With DFT (PBE), we obtain for In2AlSb3 (P3m1, trigonal) (constrained to the Ga2AlSb3 lattice) a lowest zone-center optical phonon frequency (negative if imaginary) of 13.74 cm-1. With DFT (PBEsol), we obtain for W2BSi (P-6m2, hexagonal) a bulk modulus of 269 GPa. Calculations on BN (P-6m2, hexagonal) (uniaxial strain ∥ [11-20]: -1.5%) with rev-vdW-DF2 yield a theoretical electronic band gap of 4.26 eV. When unstrained BN (P-6m2) is measured, the optical gap is 6.04 eV (deep-UV cryogenic micro-photoluminescence of the exciton). With DFT (PBE), we obtain for Ag2CoSnO4 (C2/m, monoclinic) (opposite spins on successive (001) layers) a density of 6.827 g/cm³ and an average distance from each atom to its closest neighbor of 2.099 Å. With DFT (PBE), we obtain for Mg2TiSiO6 (R3) a lowest zone-center optical phonon frequency (negative if imaginary) of 230.5 cm-1. With DFT (PBE), we obtain for MgSiN2 (R3m, rhombohedral) (+3% (0001) biaxial strain) an electron effective mass of 0.23 m_e. Calculations on Sr3Rh2O7 (I4/mmm) with DFT (PBEsol) yield a V/N of 12.8 Å3/atom. With DFT (PBEsol), we obtain for Pd2InAl3 (Fmm2, orthorhombic) (-1% (100) biaxial strain) a first-shell Pd bond distance (max.) of 2.752 Å and a relative change in the (100) interplanar spacing of 1.248 %. With SevenNet-l3i5 (machine-learned potential), we obtain for Ir8GeSi7 (R3, rhombohedral) an E_form of -0.55 eV/atom. With DFT (PBEsol), we obtain for orthorhombic CsPbBr3 (Pnma) (+2.4% biaxial strain in the (001) plane, other dimensions held) an average distance from each atom to its closest neighbor of 3.110 Å, a shortest Br nearest-neighbour distance of 2.863 Å and a first-shell Br bond distance (max.) of 3.172 Å. Calculations on Pd (I4/mmm, tetragonal) with DFT (PBEsol) yield a V/N of 14.7 Å3/atom. In the lab, Pd (Fm-3m) shows a volume of 14.71 Å³/atom (diffraction). Calculations on InGaAlP3 (Cm, monoclinic) ((100)-plane biaxial strain: +1.6%, cell clamped out of plane) with PBE0@PBE yield a theoretical minimum direct band gap of 2.846 eV. Calculations on rock-salt VN (Fm-3m, cubic) (constrained to the TiN lattice) with CHGNet 0.3.0 (machine-learned potential) (remark: doubtful: the cell's symmetry or starting geometry may have kept it from a lower structure) yield an elastic modulus C11 of 140.0 GPa, an elastic modulus C12 of 144.1 GPa and an elastic modulus C44 of 5.15 GPa. As measured, VN (cubic, Fm-3m) has a C11 of 530 GPa (epitaxial single-crystal film on MgO(001), 1.2 um thick, SAW velocity directional variation), a C12 of 121 GPa (epitaxial single-crystal film on MgO(001), 1.2 um thick, SAW velocity directional variation) and a C44 of 138 GPa (epitaxial single-crystal film on MgO(001), 1.2 um thick, SAW velocity directional variation). Calculations on NbSSe (P-6m2, hexagonal) (uniaxial strain ∥ [1-100]: +1.5%) with DFT-LDA (remark: doubtful: the differences between the cells may be largely numerical noise or rounding) yield a density of electronic states g(E) within roughly 0.2 eV on either side of the Fermi level of 0.904 states/eV per atom. With PET-OMat-S (machine-learned potential), we obtain for cubic BaSnO3 (uniaxial strain ∥ [110]: -1.5%) (remark: without LO-TO splitting) a highest Γ-point phonon frequency of 593 cm-1. Measurements on BaSnO3 (cubic perovskite, Pm-3m) find a highest zone-centre phonon of 723 cm⁻¹ (single crystal, LO3 mode, flux-grown, far-IR spectroscopy). Calculations on TaVO5 (P2/m, monoclinic) (under 5 GPa pressure) with DFT (PBEsol) yield a directionally averaged hole effective mass (harmonic mean) of 1.990 m_e.